Calculated properties

| Formula | Space group | System | Method | Remark | Volume per atom [Å^3/atom] | measured |
|---|---|---|---|---|---|---|
| Cu7Pb | Fm-3m, #225 | - | r2SCAN-L | - | 13.6 | - |
| CdBi2O6 | P-31m, #162 | - | LAK | - | 14.6 | CdBi2O6 (P321): volume 13.93 Å³/atom (diffraction) |
| AlB2-type ZrB2 | P6/mmm, #191 | under uniaxial strain of -2% in the [0001] direction | MS-PBEl | - | 10.2 | unstrained ZrB2 (P6/mmm): volume 10.18 Å³/atom (diffraction) |
| Mg2ZrSnN4 | P2/m, #10 | - | SevenNet-0 (machine-learned potential) | - | 11.7 | - |
| CoCuInSb | P2/m, #10 | under uniaxial strain of +1.6% in the [010] direction | r²SCAN | - | 17.7 | - |
| La8Cu2Ag | C2/m | - | GGA-PBEsol | - | 28.6 | - |
| Tl2Cu2SnSe4 | C2/m, #12 | - | GGA-PBEsol | - | 23.2 | - |
| Mg4La2PtLi | Amm2, #38 | - | PET-OMAD-S (machine-learned potential) | - | 23.9 | - |
| PbZrO3 | R-3, #148 | - | HSE | doubtful: it relaxed to a cell whose proportions differ from the given one's by over 8% | 19.0 | PbZrO3 (Pbam): volume 14.27 Å³/atom (100 K, diffraction) |
| ZnHfO3 | R-3c, #167 | - | r²SCAN | - | 11.7 | - |
| MoAl5 | P321 | - | HSE12s | - | 15.1 | volume 15.45 Å³/atom (diffraction) |
| KGdSeS | P2/m, #10 | - | HSE | - | 28.3 | - |
| Sc3Hf2N4 | R-3m | - | GGA-PBEsol | - | 12.7 | - |
| Ga4SbBi3 | R3m, #160 | - | GGA-PBEsol | - | 30.9 | - |
| Al3O | P6_322, #182 | - | r²SCAN | - | 13.2 | - |
| Ba2LaRuO6 | R-3, #148 | under uniaxial strain of +1% in the [0001] direction | r²SCAN | - | 15.7 | unstrained Ba2LaRuO6 (P-1): volume 15.59 Å³/atom (diffraction) |
| ordered YTe0.5S0.5 | R-3m, #166 | - | PET-MAD-S 1.6 (machine-learned potential) | - | 25.0 | - |
| Sn2Zr2S7Se | P3m1, #156 | - | r2SCAN+rVV10 | - | 23.2 | - |
| Ba2La2O5 | P4/mmm, #123 | - | TM | - | 20.3 | - |
| ordered Mg0.5Zn0.5O | P3m1, #156 | - | GGA-PBEsol | - | 11.9 | - |
| 2H-TaS2 | - | under uniaxial strain of -1.2% in the [1-100] direction | r2SCAN+rVV10 | - | 19.3 | unstrained TaS2 (P63/mmc): volume 19.18 Å³/atom (diffraction) |
| Bi2Sb4Se9 | P-1, #2 | - | r2SCAN+D3(BJ) | - | 27.8 | - |
| TaW2Al | Fm-3m, #225 | - | GGA-PBEsol | - | 15.9 | - |
| Hf3TaAl2C2 | P-6m2, #187 | - | r²SCAN | - | 15.8 | - |
| NbW4Mo2 | Cm, #8 | biaxially strained by +3% in the (001) plane | GGA-PBEsol | - | 16.4 | - |
| PtPd5As | P4/mmm, #123 | biaxially strained by -1.5% in the (001) plane | MACE-MPA-0 (machine-learned potential) | - | 15.8 | - |
| Mo5V | C2/m, #12 | - | r²SCAN | - | 15.3 | - |
| LiFeHfZrO6 | R3, #146 | - | r²SCAN | - | 11.4 | - |
| Y2SnN | P6_3/mmc, #194 | - | r²SCAN | - | 20.8 | - |
| cubic CaSiO3 perovskite | Pm-3m | at 6 GPa | CHGNet 0.3.0+D3(BJ) (machine-learned potential) | - | 8.9 | CaSiO3 (P-1) at ambient pressure: volume 12.56 Å³/atom (diffraction) |
| Ba2Zn7In | P-4m2, #115 | - | GGA-PBEsol | - | 22.0 | - |
| Mg2Hg2S3Se | R3m | - | HSE | - | 25.1 | - |